DFT results

Q: What does r²SCAN give for tetragonal BiScO4 (#109)?
A: The volume is 13.0 Å³ per atom.

Q: What does r²SCAN give for orthorhombic Pd2Se3 (#59)?
A: The volume is 24.9 Å³ per atom.

Q: What does HSE06 give for triclinic La7ScTa8O8N16 (#1)?
A: The volume is 13.1 Å³ per atom.

Task: estimate the r²SCAN result for orthorhombic Hf2NbAl (#63).
Answer: volume 19.3 Å³ per atom

Task: estimate the r²SCAN+rVV10 result for tetragonal ZrCd7Zn8Sn16Sb32 (#81).
Answer: volume 32.8 Å³ per atom

Q: What does r²SCAN+rVV10 give for monoclinic TlGe3SbTe5 (#8)?
A: The volume is 29.7 Å³ per atom.

In the lab, LiAgV2O4F4 (P2/c) shows a volume of 11.51 Å³/atom (100 K, diffraction).
Task: estimate the HSE06+D3 result for monoclinic LiAgV2O4F4 (#13).
Answer: volume 11.3 Å³ per atom

Q: What does r²SCAN give for triclinic Cu8Ir(BC2N2)(BC4N4)7(CN)N (#1)?
A: The volume is 15.8 Å³ per atom.